- BaSrZrNbO$_{6}$ (space group P4mm), (100) biaxial strain, ε = +1.2%: PBE density of states within about 0.2 eV of the Fermi level 0.241 states/eV per atom, energy relative to the unstrained cell 3.878 meV/atom, mean in-plane stress, positive in tension 3.829 GPa
- In$_{3}$GaN$_{4}$ (space group Amm2): PBEsol (remark: doubtful) shear modulus (Hill average) 59.26 GPa, Young's modulus (Hill average) 156.4 GPa, Poisson's ratio (Hill average) 0.319, Vickers hardness (empirical estimate) 8.948 GPa, longitudinal speed of sound in a polycrystal 5.743 km/s, transverse speed of sound in a polycrystal 2.959 km/s
- Sr2SnPbO6 (space group I4/m): PBEsol energy of formation -2.06 eV/atom
- TeMoO$_{6}$ (space group P4mm): PET-OMAD-S (machine-learned potential) volume 14.3 Å³/atom
- HfNiSi (space group F-43m): WC mean electron mass 0.62 m_e
- AuCu$_{5}$Sn$_{4}$Bi$_{2}$ (space group Cm), (001) biaxial strain, ε = -1.5%: r2SCAN density of states within about 0.4 eV of the Fermi level 0.361 states/eV per atom, mean in-plane stress, positive in tension -2.390 GPa
- NbZrO$_{4}$ (space group P$\bar{4}$m2), biaxially strained by -1.5% in the (110) plane, cell otherwise fixed: PBE density of states within about 0.2 eV of the Fermi level 0.647 states/eV per atom, energy relative to the unstrained cell 6.657 meV/atom, mean in-plane stress, positive in tension -6.462 GPa
- MgRuP$_{2}$ (space group R3m): SevenNet-0 (machine-learned potential) (remark: doubtful: it relaxed to a cell whose proportions differ from the given one's by over 8%) energy of formation -0.33 eV/atom
- bismuth oxytelluride (space group I4/mmm): PBEsol density of states within about 0.2 eV of the Fermi level 0.044 states/eV per atom, shear modulus (Hill average) 38.61 GPa, Young's modulus (Hill average) 99.91 GPa, elastic constant C11 146.7 GPa, elastic constant C12 75.15 GPa, elastic constant C13 49.77 GPa
- Pb$_{3}$Hg$_{2}$Se$_{5}$ (space group C2/m): r2SCAN (remark: doubtful: the gap is so narrow that the bands may be inverted) mean electron mass 0.23 m_e
- BaY$_{2}$MnO$_{5}$ (space group Immm): PBEsol density of states within about 0.2 eV of the Fermi level 0.218 states/eV per atom, spin polarisation near the Fermi level -46.01 %, largest spin moment on one atom 3.709 μB
- Pb$_{5}$SSe$_{2}$Te$_{2}$ (space group R3m): PBEsol (remark: doubtful) mean electron mass 0.12 m_e
- Mo$_{2}$Pt$_{3}$ (space group P$\bar{3}$m1), using the Mo$_{2}$Ru$_{3}$ cell parameters: r2SCAN density of states within about 0.2 eV of the Fermi level 1.216 states/eV per atom
- YLuTa$_{2}$O$_{8}$ (space group C2), (001) biaxial strain, ε = -1.2%: PBE volume 12.2 Å³/atom
- BFN (space group Amm2), (001) biaxial strain, ε = -1.5%: PBE lattice constant a 8.347 Å, lattice constant b 5.633 Å, lattice constant c 5.761 Å, density 6.368 g/cm³, mean distance to the nearest neighbour 2.153 Å, shortest distance from Fe to its first shell of neighbours 2.014 Å
- YScAlN$_{3}$ (space group P3m1), using the YScGaN$_{3}$ cell parameters: PBEsol mean distance to the nearest neighbour 2.235 Å, mean distance from the Al site to its 6 nearest neighbours 2.176 Å
- bismuth scandium oxide (space group R3c), (0001) biaxial strain, ε = -0.5%: GW (G0W0 from PBEsol) calculated band gap 4.02 eV
- DyV2B2 (space group Fddd): PBE energy of formation -0.14 eV/atom
- SmLaSb$_{2}$Te$_{2}$ (space group P4mm): PBEsol volume 29.2 Å³/atom
- CaAl$_{2}$ZrO$_{6}$ (space group P4/mmm): MACE-MPA-0 (machine-learned potential) lowest optical phonon at the zone centre (negative if imaginary) -204.6 cm⁻¹
- SrInSn (space group Pnma): PBE calculated band gap 0.00 eV
- Ga$_{4}$P$_{2}$AsSb (space group Amm2), under uniaxial strain of -1.5% in the [100] direction: SevenNet-0 (machine-learned potential) energy relative to the unstrained cell 1.124 meV/atom, uniaxial stress, positive in tension -1.033 GPa
- copper aluminum telluride (space group P3m1), at a pressure of 6 GPa: B3LYP calculated band gap 0.80 eV; vs observed: CuAlTe2 (I-42d) at ambient pressure: band gap 2.06 eV
- IrSnO$_{4}$ (space group Cmmm), (100) biaxial strain, ε = +3%: PBE longest distance from Ir to its first shell of neighbours 2.068 Å, strain normal to the (100) plane -1.005 %
- B2 MgY, relaxed from Pmma: PET-OMat-S (machine-learned potential) bulk modulus 40 GPa; vs observed: bulk modulus 42 GPa (Voigt average from measured stiffnesses)
- TiSi$_{3}$O$_{8}$ (space group Immm), using the SnSi$_{3}$O$_{8}$ cell parameters: HSE06 calculated band gap 3.40 eV
- HfTiSi$_{2}$O$_{8}$ (space group I$\bar{4}$m2): LDA hole mass (harmonic mean over directions) 2.102 m_e
- cubic perovskite strontium zirconium oxide: HSEsol calculated band gap 4.79 eV
- Ni$_{2}$GeSi (space group P2$_{1}$/c): WC energy of formation -0.44 eV/atom
- titanium orthosilicate (space group F$\bar{4}$3m): PBE calculated smallest direct gap 4.249 eV
- Ca$_{4}$AsI$_{5}$ (space group I4/mmm): PBE+D3(BJ) energy of formation -1.69 eV/atom
- ZnInGaTe$_{4}$ (space group C2), (001) biaxial strain, ε = -3%: LAK calculated smallest direct gap 1.302 eV